tetragonal silicon disulfide, -0.8% biaxial strain parallel to (001) | DFT-r2SCAN | length of lattice vector a: 5.500 Å | c-axis length: 8.768 Å | density ρ: 2.309 g cm⁻³ | ⟨dNN⟩: 2.135 Å | shortest S nearest-neighbour distance: 2.135 Å | longest center-to-vertex distance in the S coordination polyhedron: 2.135 Å; vs experiment: unstrained SiS2 (I-42d): a = 5.42, c = 8.718 Å (X-ray diffraction); unstrained SiS2 (Ibam): density 2020 kg/m³ (298 K)
SnGe2SiSe8 (space group P-4) | DFT-PBEsol | length of lattice vector a: 5.823 Å | c-axis length: 9.731 Å | density ρ: 4.650 g cm⁻³ | ⟨dNN⟩: 2.349 Å
GaAl3N4 (space group R-3m) | DFT-r2SCAN | length of lattice vector a: 2.887 Å | c-axis length: 28.31 Å | density ρ: 5.039 g cm⁻³ | ⟨dNN⟩: 2.033 Å | shortest Al nearest-neighbour distance: 2.021 Å | longest center-to-vertex distance in the Al coordination polyhedron: 2.032 Å
Heusler Co2GeMn, [111] axis strained uniaxially by +1.6% | DFT-r2SCAN | length of lattice vector a: 5.703 Å | density ρ: 8.793 g cm⁻³ | ⟨dNN⟩: 2.458 Å | shortest Mn nearest-neighbour distance: 2.460 Å | longest center-to-vertex distance in the Mn coordination polyhedron: 2.497 Å | average transverse strain: -0.348 %; vs experiment: unstrained Co2GeMn (Heusler, Fm-3m): a = 5.743 Å
trigonal HgMgTe4Zn2 (space group P3m1), -3% biaxial strain parallel to (0001) | DFT-HSE06 | length of lattice vector a: 4.330 Å | c-axis length: 15.01 Å | density ρ: 5.901 g cm⁻³ | ⟨dNN⟩: 2.680 Å | shortest Te nearest-neighbour distance: 2.652 Å | longest center-to-vertex distance in the Te coordination polyhedron: 2.798 Å
trigonal PtS2Se2Ti (space group P-3m1), pressurized to 1.5 GPa | r²SCAN+D3(BJ) | length of lattice vector a: 3.526 Å | c-axis length: 10.88 Å | density ρ: 6.594 g cm⁻³ | ⟨dNN⟩: 2.459 Å | shortest Se nearest-neighbour distance: 2.539 Å | longest center-to-vertex distance in the Se coordination polyhedron: 2.539 Å
triclinic AgAs3GeSi (space group P1) | DFT-PBEsol | length of lattice vector a: 3.938 Å | b-axis lattice constant: 5.833 Å | c-axis length: 6.925 Å | density ρ: 5.246 g cm⁻³ | ⟨dNN⟩: 2.398 Å | average distance from As to its 4 nearest neighbors: 2.460 Å
LaTiPt2Zn (space group I-4m2) | DFT-r2SCAN | length of lattice vector a: 4.070 Å | c-axis length: 11.98 Å | density ρ: 10.75 g cm⁻³ | ⟨dNN⟩: 2.718 Å | shortest La nearest-neighbour distance: 3.190 Å | longest center-to-vertex distance in the La coordination polyhedron: 3.190 Å
SnGeSi4 (space group I-4m2), -1.5% biaxial strain in the (001) plane | DFT-r2SCAN | length of lattice vector a: 3.935 Å | c-axis length: 17.25 Å | density ρ: 3.777 g cm⁻³ | ⟨dNN⟩: 2.401 Å | shortest Sn nearest-neighbour distance: 2.543 Å | longest center-to-vertex distance in the Sn coordination polyhedron: 2.543 Å
monoclinic Ba2LaNbO6 (space group C2/m), [010] axis strained uniaxially by -1% | DFT-r2SCAN | length of lattice vector a: 10.54 Å | b-axis lattice constant: 6.031 Å | c-axis length: 6.197 Å | density ρ: 6.207 g cm⁻³ | ⟨dNN⟩: 2.181 Å | shortest Nb nearest-neighbour distance: 2.001 Å
orthorhombic As3In4N (space group Amm2), -2.25% biaxial strain parallel to (001) | DFT-r2SCAN | length of lattice vector a: 4.015 Å | b-axis lattice constant: 8.096 Å | c-axis length: 11.99 Å | density ρ: 5.948 g cm⁻³ | ⟨dNN⟩: 2.400 Å | shortest As nearest-neighbour distance: 2.541 Å
tetragonal In2SeSn (space group I-42d) | DFT-r2SCAN | length of lattice vector a: 6.379 Å | c-axis length: 13.03 Å | density ρ: 5.354 g cm⁻³ | ⟨dNN⟩: 2.778 Å | average distance from Se to its 4 nearest neighbors: 2.774 Å
monoclinic Ge2HfTi (space group P2/m) | DFT-r2SCAN | length of lattice vector a: 3.095 Å | b-axis lattice constant: 3.743 Å | c-axis length: 6.169 Å | density ρ: 8.887 g cm⁻³ | ⟨dNN⟩: 2.649 Å | cell angle beta (conventional cell): 103.7 deg
orthorhombic CrNb5 (space group Cmmm) | DFT-r2SCAN | length of lattice vector a: 4.707 Å | b-axis lattice constant: 13.35 Å | c-axis length: 3.240 Å | density ρ: 8.428 g cm⁻³ | ⟨dNN⟩: 2.687 Å | shortest Cr nearest-neighbour distance: 2.636 Å
GaAl2P2Sb (space group I-4m2) | DFT-r2SCAN | length of lattice vector a: 4.025 Å | c-axis length: 17.15 Å | density ρ: 3.675 g cm⁻³ | ⟨dNN⟩: 2.436 Å | shortest Ga nearest-neighbour distance: 2.409 Å | longest center-to-vertex distance in the Ga coordination polyhedron: 2.409 Å
cubic BSc3Sn (space group Pm-3m) | DFT-r2SCAN | length of lattice vector a: 4.653 Å | density ρ: 4.357 g cm⁻³ | ⟨dNN⟩: 2.519 Å | average distance from B to its 6 nearest neighbors: 2.327 Å; vs experiment: a = 4.571 Å (antiperovskite)
monoclinic FeNi2Te4 (space group C2/m), +3% biaxial strain parallel to (001) | DFT-r2SCAN | length of lattice vector a: 12.86 Å | b-axis lattice constant: 4.015 Å | c-axis length: 6.563 Å | density ρ: 7.817 g cm⁻³ | ⟨dNN⟩: 2.577 Å | shortest Fe nearest-neighbour distance: 2.577 Å
CdZn3O4 (space group R3m), -1.6% biaxial strain in the (11-20) plane | DFT-HSE06 | length of lattice vector a: 3.274 Å | c-axis length: 32.38 Å | density ρ: 6.076 g cm⁻³ | ⟨dNN⟩: 1.978 Å | shortest Cd nearest-neighbour distance: 2.125 Å | longest center-to-vertex distance in the Cd coordination polyhedron: 2.182 Å
monoclinic NOP (space group Cc), +1% biaxial strain parallel to (001) | DFT-HSE06 | length of lattice vector a: 6.686 Å | b-axis lattice constant: 6.693 Å | c-axis length: 4.641 Å | density ρ: 2.604 g cm⁻³ | ⟨dNN⟩: 1.563 Å | shortest N nearest-neighbour distance: 1.549 Å
hexagonal CuGe2La2Ni (space group P-6m2) | DFT-r2SCAN | length of lattice vector a: 4.198 Å | c-axis length: 8.529 Å | density ρ: 6.955 g cm⁻³ | ⟨dNN⟩: 2.677 Å
trigonal CoNi2Si6 (space group P-3m1) | DFT-r2SCAN | length of lattice vector a: 3.766 Å | c-axis length: 9.316 Å | density ρ: 5.005 g cm⁻³ | ⟨dNN⟩: 2.291 Å
trigonal S3Se3Sn2Ti (space group P3m1) | r²SCAN+D3(BJ) | length of lattice vector a: 3.663 Å | c-axis length: 18.07 Å | density ρ: 4.889 g cm⁻³ | ⟨dNN⟩: 2.571 Å
rhombohedral Ba2Cu2Rh (space group R-3m) | DFT-r2SCAN | length of lattice vector a: 4.342 Å | c-axis length: 28.37 Å | density ρ: 5.427 g cm⁻³ | ⟨dNN⟩: 2.686 Å
wurtzite beryllium oxide, pressurized to 2 GPa | DFT-r2SCAN | length of lattice vector a: 2.686 Å | c-axis length: 4.363 Å | density ρ: 3.046 g cm⁻³ | ⟨dNN⟩: 1.640 Å | shortest O nearest-neighbour distance: 1.640 Å | longest center-to-vertex distance in the O coordination polyhedron: 1.649 Å; vs experiment: BeO (P63mc) at ambient pressure: a = 2.698 Å; BeO (wurtzite, P63mc) at ambient pressure: density 3.01 g/cm³ (X-ray density)